First-principles data

At the PBE+D3(BJ) level, the point defect Te_Se^{0} (site 4 of 4) in Mo4S3Se4Te [Cm] (24-atom supercell, elemental reference states) shows a formation energy E_f of 0.64 eV.
According to PBEsol, the point defect Se_F in fluorite CaF2 (substituted fraction x = 1/16) has a net spin magnetic moment per cell of 1 μ_B and a maximum local spin moment of 0.482 μ_B.
According to PBEsol, AlSb [F-43m] has a V/N of 29.2 A^3/atom. When it is measured, the volume is 28.86 Å³/atom (diffraction).
According to PBE, a sheet of Sb4Se3Te3 (remark: doubtful) has an EA of 4.05 eV.
At the PBEsol level, Al2Mg [P-3m1] shows a N(E) within ~0.2 eV of EF of 0.361 states/eV per atom and a Fermi velocity averaged over the Fermi surface of 11.58 10⁵ m/s.
According to r2SCAN, a (110)-oriented Zn2Mg3O5 surface [I4/mmm] (slab thickness = 8.6 Å) (remark: doubtful: it includes the strain energy of another functional's geometry) has a surface energy per unit area of 1.06 J/m^2.
At the LDA level, NbTi2Hf2C4N [Imm2] (remark: doubtful: it includes the strain energy of another functional's geometry) shows a Hf2Ti2NbN5–Hf2Ti2NbC5 mixing energy (Imm2 endmembers as reference) of -33.38 meV/atom.
At the MACE-MPA-0+D3(BJ) (machine-learned potential) level, MoW2Si6 [C222] shows a lowest ω_opt(Γ) (< 0 if imaginary) of 134.7 cm-1.
At the PBE level, a (001)-oriented AuSr2C surface [Cmcm] (slab thickness = 5.0 Å) shows a surface energy per unit area of 0.63 J/m^2.
At the r2SCAN level, Si6SnGe5 [P31m] shows a hole effective mass (harmonic mean over directions) of 0.173 m_0, an arithmetic mean of the Voigt and Reuss shear moduli of 58.23 GPa, a Young's modulus (Voigt–Reuss–Hill average) of 140.6 GPa, an ω_max(Γ) of the simulation cell of 464.6 cm-1, a SiGe–SiSn mixing energy (P-6m2 endmembers as reference) of 12.07 meV/atom and a Poisson's ratio (Voigt–Reuss–Hill average) of 0.207.
According to optB88-vdW, the (001) surface plane of zabuyelite (Li2CO3) [C2/c] (slab thickness = 11.2 Å) has an EA of 1.38 eV.
According to PBE, a (010)-oriented Zn2CdSSe2 surface [Cm] (slab thickness = 4.1 Å) has a surface energy per unit area of 0.23 J/m^2.
According to PBEsol, a (100)-oriented AlIn2NSb2 surface [I-4m2] (slab thickness = 8.2 Å) has a mean nearest-neighbour distance of 2.398 angstrom, a height difference between the highest and lowest nuclei in the film of 6.986 angstrom and a shortest interatomic contact of 2.107 angstrom.
At the LDA level, the point defect V_Y^{0} in YN [P63/mmc] (48-atom supercell) (remark: doubtful: the moment doesn't fit the electron count, so bands are partly filled on this k-mesh) shows a net spin magnetic moment per cell of 1.835 μ_B and a maximum local spin moment of 0.152 μ_B.
At the PBE level, BiTlSSe [C2/m] shows a V/N of 29.1 A^3/atom.
According to PBEsol, HfGeO4 [P2/c] has a Debye temperature from elastic wave velocities of 409.7 K.